When CuAl0.5Ga0.5O2 (alloy, R-3m) is measured, the band gap is 2.84 eV (optical absorption). According to GW (G0W0 from PBE), GaAlCu$_2$O$_4$ (space group P$\bar{3}$m1, no. 164) has a calculated band gap of 2.51 eV. At the vdW-DF-C09 level, famatinite-type Cu$_3$AsSe$_4$ shows a density of states within about 0.2 eV of the Fermi level of 0.412 states/eV per atom. At the SevenNet-l3i5 (machine-learned potential) level, Cu3Au-type AuAg$_3$ shows a longitudinal speed of sound in a polycrystal of 3.345 km/s, a transverse speed of sound in a polycrystal of 1.353 km/s and an elastic Debye temperature of 173.9 K. At the rVV10 level, PbSnSeTe (space group R3m, no. 160) (remark: without LO-TO splitting) shows a highest zone-center phonon frequency of 120 cm-1. At the PBE+D3 level, NaPSeTe (space group P3m1, no. 156) (under 3 GPa pressure) shows a volume of 29.0 Å³/atom. At the GFN1-xTB (tight binding) level, Ag$_3$LiCl$_2$Br$_2$ (space group P4mm, no. 99) (uniaxial strain ∥ [100]: +1%) shows a volume of 22.4 Å³/atom. According to DFT-PBE, NiPdCoMn (space group Pmmm, no. 47) (ε$_{biax}$ = -3% in the (100) plane, all other strains zero) has a density of states within about 0.2 eV of the Fermi level of 1.100 states/eV per atom, a mean Fermi velocity of 2.603 10⁵ m/s, a largest spin moment on one atom of 3.194 μB and a mean in-plane stress, positive in tension of -12.29 GPa. Experimentally, Ti (P63/mmc) has a longitudinal speed of sound of 6100 m/s (298 K), a transverse speed of sound of 3125 m/s, or 3.125 km/s (298 K) and a Debye temperature of 430 K (approximate value). Experimentally, Ti (α hcp, P63/mmc) has a Poisson's ratio of 0.32. According to DFT-PBEsol, face-centered cubic Ti has an elastic constant C44 of 59.52 GPa, a Poisson's ratio (Hill average) of 0.352, a longitudinal speed of sound in a polycrystal of 5.868 km/s, a transverse speed of sound in a polycrystal of 2.803 km/s and an elastic Debye temperature of 367.4 K. When unstrained BN (P63/mmc) is measured, a = 2.504, c = 6.66 Å. When unstrained BN (hexagonal, P63/mmc) is measured, the density is 2.27 g/cm³ (ceramic, sintered). At the rev-vdW-DF2 level, h-BN (space group P63/mmc) (-3% uniaxial strain along [11-20]) shows a lattice constant a of 2.505 Å, a lattice constant c of 6.532 Å, a density of 2.368 g/cm³, a mean distance to the nearest neighbour of 1.425 Å, a shortest distance from B to its first shell of neighbours of 1.425 Å and a longest distance from B to its first shell of neighbours of 1.447 Å. At the DFT-PBE level, cubic K3Bi (space group Fm-3m) shows a mean electron effective mass of 0.05 m_e. As measured, Al2Se3 (Cc) has a volume of 24.63 Å³/atom (diffraction). At the CHGNet 0.3.0+D3(BJ) (machine-learned potential) level, Al2Se3 (space group C2/m) shows a volume of 21.9 Å³/atom. According to DFT-PBEsol, TiBi$_2$ZnO$_6$ (space group R3, no. 146) has a lowest optical phonon at the zone centre (negative if imaginary) of 90.15 cm⁻¹. At the DFT-PBE level, a sheet of HfSSe (uniaxial Δa/a$_0$ = +1.6%, with a the shortest lattice vector) shows a hole mass (harmonic mean over directions) of 0.198 m_e, an energy relative to the unstrained cell of 2.276 meV/atom and a uniaxial stress, positive in tension of 1.137 N/m. At the Stillinger-Weber (force field) level, Zn$_2$SSe (space group P3m1, no. 156) (biaxial ε$_∥$ = -3.6%, (0001) plane) shows an energy relative to the unstrained cell of 27.66 meV/atom and a mean in-plane stress, positive in tension of -6.658 GPa. At the DFT-HSE06 level, AlB5N6 (space group P-6m2) shows a calculated smallest direct gap of 4.673 eV. According to DFT-PBE, Ca$_6$PAsCl$_6$ (space group P4/mmm, no. 123) has an elastic constant C13 of 13.85 GPa, an elastic constant C33 of 89.27 GPa, an elastic constant C44 of 20.29 GPa, a Poisson's ratio (Hill average) of 0.227, a longitudinal speed of sound in a polycrystal of 5.493 km/s and a transverse speed of sound in a polycrystal of 3.266 km/s.